1. La2MgMoO6 (P21/c), (11-2) surface, on: anion: r2SCAN+U H adsorption energy at an anion site -0.72 eV
2. Cs16Ag8Bi7IBr48 (I4/m): HSEsol cell volume per atom 35 Å3/atom
3. tetragonal BaZnSi (I4₁md): r2SCAN meta-GGA net magnetic moment μ 0.0 μ_B/atom
4. trigonal CuTe (P3m1): r2SCAN meta-GGA cell volume per atom 24 Å3/atom; vs lab value: CuTe (Pmmn): volume 21.37 Å³/atom (diffraction)